Computed values

Crystal & Space group & System & Theory & Theoretical band gap [eV] & experiment \\
\hline
rhombohedral GaS & R3̄m, no. 166 & +1.12% shear strain between [1-100] and [0001] & LDA & 1.4 & GaS (3-layer polytype, R-3m): band gap 2.55 eV (film, room-temperature photoluminescence) \\